Calculated properties

Formula  Space group  System  expt.  Theory  Volume per atom [Å^3/atom]
RbAu3Se2  P-3m1  +3.6% biaxial strain in the (0001) plane  unstrained RbAu3Se2 (P-3m1): volume 28.17 Å³/atom (diffraction)  PET-OMat-S (machine-learned potential)  33
GeO2  C2221  -  GeO2 (P42/mnm): volume 9.21 Å³/atom (diffraction)  PBE  17
ordered In0.6Al0.4As  Cm  +1.5% biaxial strain in the (001) plane  -  SevenNet-0 (machine-learned potential)  27
W3MoGeSi7  I4mm  +1.5% biaxial strain in the (110) plane  -  SevenNet-0 (machine-learned potential)  14
PtCoNiSi6  P3m1  at 4.5 GPa  -  optB86b-vdW  14
Pb4SnSe5  I4/mmm  +2.4% biaxial strain in the (001) plane  -  SevenNet-l3i5 (machine-learned potential)  31
O3-NaScO2  -  -  volume 11.77 Å³/atom (diffraction)  PBEsol  12
RuIr5  C2/m  -1.2% uniaxial strain along [001]  -  MACE-MPA-0 (machine-learned potential)  14